{"formula": "PdSeS", "sg": "Pca2₁", "case": "(100) face, 5.8 Å slab", "xc": "PBEsol", "ionization potential [eV]": 5.40}
{"formula": "hafnium oxide HfO₂", "sg": "Pbca", "case": "(001) face, 10.2 Å slab", "xc": "PBE", "⟨dNN⟩ [Å]": 2.035, "separation of the film's two opposite outermost atomic planes [Å]": 9.323, "separation of the closest pair of atoms [Å]": 1.956}
{"formula": "ordered Mg₀.₇₅Zn₀.₂₅O", "sg": "P4/mmm", "xc": "HSE06", "calculated minimum direct band gap [eV]": 4.987}
{"formula": "Mg2HfSiAs4", "sg": "I-4", "xc": "PBEsol", "a [Å]": 5.929, "c lattice constant [Å]": 11.54}
{"formula": "Sc₂In intermetallic", "sg": "P6₃/mmc", "xc": "LDA", "remark": "doubtful: it includes the strain energy of another functional's geometry", "enthalpy of formation [eV atom⁻¹]": -0.45}
{"formula": "Ir2P", "sg": "Fm-3m", "case": "(111) surface, 12.9 Å film", "xc": "LDA", "mean density of states in a window of roughly ±0.2 eV centred on EF [states/eV per atom]": 0.437}
{"formula": "mercury barium copper oxide HgBa₂CuO₄", "sg": "P4/mmm", "case": "neutral Hg self-interstitial (Hgᵢ), relative to the pure elements, supercell of 32 atoms", "xc": "MACE-MPA-0 (machine-learned potential)", "formation energy E_f [eV]": 1.50}
{"formula": "dyscrasite (Ag₃Sb)", "sg": "Pmm2", "case": "substitutional Zn impurity at the Ag site (Zn_Ag) (site 2 of 3), -0.5% equibiaxial strain parallel to (001), Zn doping level 8.33%", "xc": "PBE+D4", "mean density of states in a window of roughly ±0.4 eV centred on EF [states/eV per atom]": 0.289}
{"formula": "Mn₂FeSn intermetallic", "sg": "Ama2", "case": "(100) face, 6.3 Å slab", "xc": "PBEsol", "total magnetic moment per atom [μB per atom]": 2.14}
{"formula": "ordered ZnS₀.₅Te₀.₅", "sg": "P3m1", "case": "(112̄0) face, 8.1 Å slab", "xc": "HSE06", "calculated electronic band gap [eV]": 2.95, "experimental value": "bulk ZnS0.5Te0.5 (alloy): band gap 2.36 eV"}
{"formula": "GeSe₂", "sg": "I4̄2d", "case": "(110) face, 10.7 Å slab", "xc": "LDA", "remark": "doubtful: it includes the strain energy of another functional's geometry", "E_surf [J/m2]": 0.64}
{"formula": "hafnium molybdenum oxide HfMoO₅", "sg": "Pm", "xc": "r2SCAN", "a [Å]": 3.932, "lattice constant b [Å]": 3.759, "c lattice constant [Å]": 6.450, "ρ [g/cc]": 6.232, "⟨dNN⟩ [Å]": 1.876, "mean interatomic distance between molybdenum and its 6 nearest neighbouring atoms [Å]": 1.922}
{"formula": "AlCu intermetallic", "sg": "R3̄m", "case": "(101̄0) face, 6.4 Å slab", "xc": "PBE", "remark": "doubtful: it includes the strain energy of another functional's geometry", "E_surf [J/m2]": 0.97}
{"formula": "rock-salt InN", "case": "(110) face, 11.5 Å slab", "xc": "revPBE", "remark": "doubtful: it includes the strain energy of another functional's geometry", "E_surf [J/m2]": 1.26}
{"formula": "lithium aluminum gallium oxide Li₃Al₂GaO₆", "sg": "C2/m", "xc": "HSE06@PBE", "calculated electronic band gap [eV]": 7.15}
{"formula": "orthorhombic MgSiN2", "sg": "Pna21", "case": "(100) surface, 13.3 Å film", "xc": "LDA", "calculated minimum direct band gap [eV]": 2.285, "experimental value": "MgSiN2 (Pna21): smallest direct gap 6.35 eV (film, optical transmittance)"}
{"formula": "CoNiGeSi", "sg": "P2₁/m", "case": "(001) face, 17.5 Å slab", "xc": "PBE", "mean density of states in a window of roughly ±0.2 eV centred on EF [states/eV per atom]": 0.444}
{"formula": "TaSi2", "case": "(0001) film, about 9 Å thick, with As for the outermost Si", "xc": "PBEsol", "⟨dNN⟩ [Å]": 2.595, "out-of-plane distance between the outermost atoms [Å]": 7.082, "shortest interatomic distance between a substituted site and the remainder of the film [Å]": 2.740}
{"formula": "zirconium manganese telluride Zr₆MnTe₂", "sg": "P31m", "case": "neutral Mn-on-Zr antisite defect (Mn_Zr) (13-fold site), relative to the pure elements, supercell of 27 atoms", "xc": "PBE", "formation energy E_f [eV]": 1.49}
{"formula": "ilmenite-type LiNbO₃", "sg": "R3̄", "xc": "PBEsol", "a [Å]": 5.195, "c lattice constant [Å]": 14.18, "ρ [g/cc]": 4.445, "⟨dNN⟩ [Å]": 1.936, "separation of the closest pair of atoms [Å]": 1.886, "experimental value": "a = 5.212, c = 14.356 Å (powder, Powder X-ray Rietveld refinement); LiNbO3 (R3c): density 4.635 g/cm³ (single crystal, 298 K, stoichiometric composition)"}
{"formula": "zinc tin nitride ZnSnN₂", "sg": "P6̄m2", "case": "(112̄0) face, 7.3 Å slab", "xc": "MACE-MPA-0 (machine-learned potential)", "E_surf [J/m2]": 1.01}
{"formula": "chalcopyrite CuGaTe₂", "case": "(110) face, 8.5 Å slab", "xc": "HSE03", "calculated electronic band gap [eV]": 1.53, "experimental value": "bulk CuGaTe2 (I-42d): band gap 1.24 eV (at about 300 K)"}
{"formula": "VCoSi", "sg": "Pnma", "case": "(100) surface, 6.0 Å film", "xc": "PBE", "E_surf [J/m2]": 3.05}
{"formula": "Fe₄Ni intermetallic", "sg": "C2/m", "xc": "PBE", "mean density of states in a window of roughly ±0.2 eV centred on EF [states/eV per atom]": 0.889, "spin polarization near the Fermi level [%]": -39.06, "max. atomic spin moment ms [μ_B]": 2.522}